PBE0 predicts that tiemannite (HgSe) (at 8 GPa) (remark: doubtful: the k-mesh, or the interpolation on it, may be too coarse) has a calculated lowest direct bandgap of 0.559 eV. Experimentally, HgSe (F-43m) at ambient pressure has a band gap of 0.0 eV (zero-gap material).

HSE06@PBE predicts that GaAs (-1.2% uniaxial strain along [110]) has a calculated lowest direct bandgap of 1.101 eV. In the lab, unstrained GaAs (F-43m) shows a band gap of 1.43 eV (bulk).

DFT-HSE06 predicts that InP (-3% uniaxial strain along [001]) has a calculated lowest direct bandgap of 1.404 eV. Experimentally, unstrained InP (zincblende, F-43m) has a band gap of 1.34 eV (300 K, direct).

HSE06@PBE predicts that cubic CaF2 (at 4 GPa) has a calculated lowest direct bandgap of 10.08 eV. As measured, CaF2 (Fm-3m) at ambient pressure has a smallest direct gap of 12.1 eV (far-UV reflectance).

PBE0@PBE gives antifluorite Na2Se a calculated lowest direct bandgap of 3.619 eV.

HSE06@PBE predicts that KTaO3 [Pm-3m] (-2.4% biaxial strain in the (001) plane) has a calculated lowest direct bandgap of 4.562 eV. Measurements on unstrained KTaO3 (Pm-3m) find a smallest direct gap of 4.35 eV (single crystal, spectroscopic ellipsometry).

GW (G0W0@PBEsol) predicts that ordered AlP0.5As0.5 [No. 115] (+3% biaxial strain in the (001) plane) has a calculated lowest direct bandgap of 1.719 eV.

AM05 predicts that Li2MoO4 [Fd-3m] has a calculated lowest direct bandgap of 3.827 eV.